First-principles data

Q: What does r²SCAN give for SrCuSF in P4/nmm, no. 129 (-1.2% [001] uniaxial strain)?
A: The volume per atom is 16.7 Å^3/atom.
In experiments on unstrained SrCuSF (P4/nmm), the volume is 16.94 Å³/atom (diffraction).

Q: What does r²SCAN give for Ni$_{2}$PdSn$_{2}$ in P3m1, no. 156?
A: The volume per atom is 16.3 Å^3/atom.